Formula; Space group; Case; Method; Remark; Result; measured
SnPbCdO2Cl2; Cm; -; mBJ; -; calculated energy band gap 2.83 eV; -
Rh2Ni3; Immm; biaxial ε_∥ = -0.5%, (100) plane; r²SCAN; -; lowest optical phonon frequency at Γ (imaginary shown as negative) 107.8 cm⁻¹; -
In2AlNAs2; P3m1; -; PET-MAD-S 1.6 (machine-learned potential); -; "G_H 34.31 GPa; VRH Young's modulus 89.43 GPa; C11 124.3 GPa; C12 48.93 GPa; C13 44.79 GPa; C33 159.1 GPa"; -
K2Cd2SSe2; C2/m; -; PET-OMAD-S (machine-learned potential); -; volume 29.1 A^3/atom; -
SrZn2O3; Cmmm; -; HSE; -; ΔH_f -1.72 eV per atom; -
SrGaP; P3m1; -; GGA-PBEsol; -; bulk elastic modulus 47 GPa; -
Mn7Al2; P-3m1; -; PET-OMat-S (machine-learned potential); -; "G_H 89.54 GPa; VRH Young's modulus 216.2 GPa; C11 273.1 GPa; C12 65.31 GPa; C13 37.92 GPa; C33 280.1 GPa"; -
La2Ag2O5; C2/m; external pressure of 2 GPa; HSE; -; volume 14.9 A^3/atom; -
Rb2TeSOF4; Cm; -; r²SCAN; doubtful; m_h* (harmonic average over directions) 7.864 m_e; -
Ti6ZnAs2; P-62m; -; AM05; -; ΔH_f -0.64 eV per atom; -
ZrCu2Ga; Fm-3m; -; WC; -; ΔH_f -0.32 eV per atom; -
InAl2BN4; P-42m; +3.6% strain along the [001] axis, no transverse cell relaxation; r²SCAN; -; "total energy per atom referenced to zero strain 12.48 meV atom⁻¹; stress along the uniaxial loading direction (positive for tension) 11.18 GPa"; -
CrCo2Ga; I4/mmm; -; PBEsol+DMFT; -; "largest screened d-shell local moment in the paramagnetic phase 2.393 μ_B; largest instantaneous d-shell moment m_inst 2.938 μ_B"; -
Zr2CrN; R-3m; -; LDA; -; net magnetization 0.63 μB per atom; -
TaMnRh2; P4/mmm; -; HSE; doubtful: it relaxed to a cell whose proportions differ from the given one's by over 8%; volume 14.9 A^3/atom; -
Cd2Zn4S3Se3; P3m1; biaxial ε_∥ = +0.5%, (10-10) plane; PET-OMAD-S (machine-learned potential); -; "total energy per atom referenced to zero strain 0.363 meV atom⁻¹; avg. in-plane stress (+ = tension) 0.524 GPa"; -
Bi2Te2S; C2/m; -; LDA; -; volume 29.9 A^3/atom; Bi2Te2S (R-3m): volume 32.29 Å³/atom (diffraction)
LaTaSi; P4/nmm; -; GGA-PBEsol; -; electrical resistivity at 300 K 37.8 μΩ-cm; -
KAl2NbO6; R3; -; OFR2; -; ΔH_f -2.66 eV per atom; -
hexagonal WSi2; P6222; -; HSE; -; calculated energy band gap 0.42 eV; WSi2 (hexagonal, P6222): band gap 0.4 eV (film, from temperature dependence of resistivity, resistivity versus temperature)
Cs2KCo3Se6; C2/m; biaxial ε_∥ = -2.4%, (100) plane; HSE; -; calculated energy band gap 1.44 eV; -
InGaTe5; Cmc21; -; r²SCAN+D3(BJ); -; "m_h* (harmonic average over directions) 0.376 m_e; maximum phonon frequency at Γ (simulation cell) 234.7 cm⁻¹; energy of mixing ΔE_mix (reference states: In2Te5 and Ga2Te5, both in space group Cc) 7.984 meV atom⁻¹"; -
BaZrAs2O8; P-3; -; HSE; -; "theoretical density 4.322 g/cc; mean nearest-neighbour distance 1.819 Å; lattice parameter a 5.425 Å; mean Zr-site bond distance (CN = 6) 2.066 Å"; -
NiB4; R-3m; -; HISS+SOC; -; calculated energy band gap 0.00 eV; -
Ti3Nb3Ir2; Pmm2; -; r²SCAN; -; electrical resistivity at 300 K 42.1 μΩ-cm; -
Mg4GeS5; I4; -; r²SCAN; -; bulk elastic modulus 73 GPa; -
Zn5S2Se3; Imm2; -; r²SCAN; -; calculated energy band gap 2.09 eV; ZnS0.4Se0.6 (alloy, F-43m): band gap 2.83 eV (film, optical transmittance)
LaSrSb2As2; Amm2; -; HSE; doubtful: it includes the strain energy of another functional's geometry; ΔH_f -0.97 eV per atom; -
WReSe3Te; P3m1; -; rVV10; -; volume 22.4 A^3/atom; -
CdHg3Te2Se2; C2; -; HISS; -; calculated energy band gap 0.57 eV; -
NaAl2BiO6; R3; -; r²SCAN+D3(BJ)-ATM; -; ΔH_f -2.23 eV per atom; -
BaSrSi; F-43m; -; GGA-PBEsol; -; bulk elastic modulus 26 GPa; -